First-principles data

With Meep, on r²SCAN, we obtain for tetragonal Cu6LaSi2 (P4/mmm) an extinction ratio of the wire-grid polariser at a wavelength of 365 nm of 22.0 dB and a WGP transmission T (λ = 365 nm) of 65 %.

Calculations on orthorhombic In5Ni3Y2 (Cmc21) with r2SCAN yield a mass per unit volume of 7.81 g/cm³, an energy above the lowest-energy combination of other phases of 35 meV/atom, a cohesion energy of 3.86 eV atom⁻¹ and a total DOS at the Fermi energy of 0.52 per eV per atom.

With Boltzmann equation in PET-OMAD, on a structure that the potential relaxed and DFT didn't, we obtain for trigonal AlGeTe3 (P-31m) (temperature: 300) a MLIP-BTE ⟨κ_lat⟩ at 300 K of 2.71 W/(m·K), a largest eigenvalue of the κ_l tensor at 300 K (MLIP + BTE) of 3.83 W/(m·K), a lattice thermal conductivity along the least conductive direction at 300 K (BTE, machine-learned potential) of 0.481 W/(m·K), a MLIP-based Boltzmann-transport lattice thermal conductivity anisotropy (highest/lowest direction) at 300 K of 7.96, an orientation-averaged phonon thermal conductivity at 300 K excluding phonon-isotope scattering (BTE with MLIP force constants) of 2.75 W/(m·K) and a mode-averaged relative phonon linewidth ⟨Γ/ω⟩ (MLFF + BTE, 300 K) of 2.85 %.

Calculations on tetragonal BeRhCa (P4/nmm) with r2SCAN yield a λ⟨ω²⟩ (r2SCAN, with any SOC correction) of 201 meV² and a logarithmic moment ω_log of the Eliashberg spectral function at the r2SCAN level, after any spin-orbit correction of 18.6 meV.

With r2SCAN, we obtain for La10Bi8O27 (P1) a high-frequency relative permittivity of 4.53, a frequency of the lowest Γ-point optical mode of 39 cm⁻¹, a highest phonon frequency at Γ with the non-analytical term correction of 700 cm⁻¹ and a mean polar phonon frequency of 122 cm⁻¹.

Calculations on tetragonal In2SeS2 (I41md) with Kwant, on bands from HSE06 with spin-orbit coupling yield a forward peak current density of the tunnel junction of -4.9 log₁₀ of A/cm², a zero-bias specific tunnel resistance of 3 log₁₀ of Ω cm² and a tunneling current density at 0.3 V reverse bias of -1.7 log₁₀ of A/cm².

With HSE06, we obtain for trigonal PtK2C2 (P-3m1) a net magnetic moment μ of 0.00 Bohr magnetons per atom.

With r²SCAN+rVV10, we obtain for tetragonal Sn6Ru4Ba (I-42m) a mean atomic volume of 21.8 Å3/atom.

Calculations on monoclinic VTiCrSe4 (Cm) with Boltzmann equation in r²SCAN yield an off-diagonal fraction κ_OD/κ_L at 300 K (BTE, r2SCAN) of 1.84 % and a mean phonon Γ/ω at 300 K (r2SCAN BTE) of 0.90 %.

With HSEsol, we obtain for tetragonal ordered CaTe0.8Se0.2 (I-4m2) a static ε_r of 9.7.

Calculations on the (11-20) facet of trigonal Al3Mn4Ti2 (P-3m1) with r2SCAN yield a surface energy of 1.69 J/m2.

With r2SCAN, we obtain for CrThN2 (Pmmn) a net magnetic moment μ of 0.00 Bohr magnetons per atom.

With r²SCANh, we obtain for trigonal Sc2TeO6 (P321) a formation enthalpy of -2.72 eV atom⁻¹.

Calculations on the (100) facet of orthorhombic SnAg2Te2Se (Cmc21) with r²SCAN+rVV10 yield an ionization energy of 5.08 eV.

With r2SCAN, we obtain for monoclinic W2SnO8 (P2/c) a mass per unit volume of 7.54 g/cm³, an energy above the lowest-energy combination of other phases of 67 meV/atom and a cohesion energy of 5.94 eV atom⁻¹.

With r2SCAN, we obtain for Nb3GaC2 (P63/mmc) a mean atomic volume of 13.3 Å3/atom.

With B3LYP, we obtain for c-BAs a mean atomic volume of 14.0 Å3/atom. In the lab, it shows a volume of 13.63 Å³/atom (diffraction).

Calculations on cubic MgLiGe (F-43m) with r2SCAN yield a net magnetic moment μ of 0.00 Bohr magnetons per atom.

Calculations on monoclinic NiCa2TeO6 (P21/c) with Boltzmann equation in r²SCAN+U (remark: without scattering by spins) yield a ratio of maximum to minimum directional lattice thermal conductivity at 300 K from the Boltzmann transport equation with r2SCAN+U of 1.18, a lattice thermal conductivity along the least conductive direction at 300 K (BTE, r2SCAN+U) of 5.31 W/(m·K) and a mean phonon thermal conductivity κ_ph at 300 K calculated using r2SCAN with a Hubbard U correction of 5.68 W/(m·K).

With AMSET without the carriers' screening of phonons (r²SCAN's bands fitted to HSE06's, with spin-orbit coupling), we obtain for triclinic NbSe2Cl2 (P-1) a μ_p at 600 K from AMSET of 3 cm2/V·s, a maximum p-type power factor at 600 K from AMSET of 3.0 μW/(cm K²), a Seebeck coefficient calculated with AMSET at 600 K and a hole concentration of 10¹⁹ cm⁻³ of 508 μV/K, a maximum p-type thermoelectric figure of merit at 600 K (assumed κ_L) of 0.17, an AMSET hole mobility along the second-best axis at 600 K of 1 cm2/V·s and a polar optical phonon scattering rate of holes in the pure crystal at 600 K of 229.2 per ps.

Calculations on Ba3Pd6Pb5 (Immm) with r2SCAN yield a mass per unit volume of 9.76 g/cm³, an energy above the lowest-energy combination of other phases of 45 meV/atom, a cohesion energy of 3.77 eV atom⁻¹ and a total DOS at the Fermi energy of 0.56 per eV per atom.

Calculations on Rh2O3(II)-type In2O3 (temperature: 300, grain: 20, mass of: In, mass: 69.7) with Boltzmann equation in r²SCAN, with In's mass set to 69.7 yield a relative coherence contribution to the lattice thermal conductivity at 300 K (BTE, r2SCAN, one element's mass changed) of 4.00 %, a Γ_4ph/Γ_total of heat-carrying phonons at 300 K (r2SCAN, BTE, mass of one element changed) of 3.0 %, a mean free path above which phonons carry half of the heat at 300 K (Boltzmann transport equation, r²SCAN, altered mass for one element) of 74.2 nm, a r2SCAN phonon thermal conductivity in the a direction at 300 K from Boltzmann transport theory with one element's mass artificially altered of 12.58 W/(m·K), a κ_L along b at 300 K (r2SCAN, phonon BTE, modified mass for one element) of 13.18 W/(m·K) and a c-axis lattice thermal conductivity at 300 K from the Boltzmann transport equation in r2SCAN with the atomic mass of one element altered of 12.78 W/(m·K).

Calculations on monoclinic VTi2O4 (C2/c) (temperature: 300) with r²SCAN+U yield a four-phonon contribution to the total scattering rate of heat-carrying phonons at 300 K (BTE, r2SCAN+U) of 5.0 % and a mean free path at which the normalized cumulative κ_ph reaches 0.5 at 300 K in r²SCAN+U BTE calculations of 45.7 nm.

With r²SCAN's bands fitted to HSE06's (with spin-orbit coupling), we obtain for rhombohedral InZnPS (R3m) a HSE06+SOC band gap of the bands used of 1.65 eV.

Calculations on rhombohedral Hf7Sr2O16 (R-3) with HSE06 yield a phonon thermal conductivity along a at 300 K from the BTE with HSE06 force constants of 5.35 W/(m·K), a phononic thermal conductivity κ_ph parallel to the crystallographic b axis at 300 K from the BTE at the HSE06 level of 5.35 W/(m·K), a BTE-predicted c-direction phonon thermal conductivity κ_ph at 300 K in HSE06 of 6.30 W/(m·K), a mean free path above which phonons carry half of the heat at 300 K (Boltzmann transport, HSE06) of 41.5 nm, a κ_L,avg (300 K, isotopically pure, BTE, HSE06) of 5.67 W/(m·K) and a Γ_4ph/Γ_total of heat-carrying modes (300 K, BTE, HSE06) of 4.3 %.

With r²SCAN+rVV10, we obtain for rhombohedral Pt2Sr3 (R-3) an ω_p,a of 1.91 eV, a b-axis plasma frequency of 1.91 eV, a plasma energy along the c direction of 2.45 eV and a maximum plasma frequency over all directions of 2.45 eV.

With r2SCAN, we obtain for orthorhombic MgCu2SiSe4 (Pmn21) a mean atomic volume of 21.9 Å3/atom. Experiment gives it a volume of 21.98 Å³/atom (293 K, diffraction).

Calculations on the (210) facet of cubic InNiSb (F-43m) (no spin) with LDA yield a workfunction of 4.59 eV.

Calculations on orthorhombic SrCsI3 (Cmcm) with TASK yield a calculated direct–fundamental bandgap difference (TASK) of 0.11 eV.

Calculations on Ta2Mn (I4/mmm) with r2SCAN yield a mean atomic volume of 15.5 Å3/atom.

Calculations on orthorhombic Cu3SiO4 (Cccm) with r²SCAN+U yield a net magnetic moment μ of 0.00 Bohr magnetons per atom.

Calculations on the (110) facet of beta-MoAg2O4 with r²SCAN+rVV10 yield a surface energy of 0.65 J/m2.